{"formula": "Ni2PtRu6", "sg": "P-3m1", "case": "on the lattice of Fe6PtNi2", "xc": "hybrid DFT (HSE06)", "computed band gap [eV]": 0.0}
{"formula": "AlIn2PAs2", "sg": "P3m1", "case": "at 1.5 GPa", "xc": "hybrid DFT (HSE06)", "computed band gap [eV]": 1.3}
{"formula": "ordered Zr0.5Ti0.5O2", "sg": "I4_1md", "case": "at 3 GPa", "xc": "revTPSS", "computed band gap [eV]": 2.4, "experiment": "Zr0.5Ti0.5O2 (alloy, Pbcn) at ambient pressure: band gap 3.65 eV (diffuse reflectance at room temperature)"}
{"formula": "ordered MnSi0.5Ge0.5", "sg": "P2_1", "xc": "DFT (r2SCAN)", "computed band gap [eV]": 0.0}
{"formula": "MoBr3", "sg": "Pm-3m", "xc": "hybrid DFT (HSE06)", "remark": "not the ground state; doubtful: the result may owe much to the strain of another method's geometry", "computed band gap [eV]": 1.0}
{"formula": "Mg3TeSe2", "sg": "Immm", "case": "-2% biaxial strain in the (010) plane", "xc": "RS-DDH", "computed band gap [eV]": 1.5}
{"formula": "La4Bi3Te", "sg": "P2/c", "xc": "HISS", "computed band gap [eV]": 0.0}
{"formula": "ordered Rb1.5K0.5CuSb", "sg": "Pm", "xc": "DD-RSH-CAM", "computed band gap [eV]": 2.0}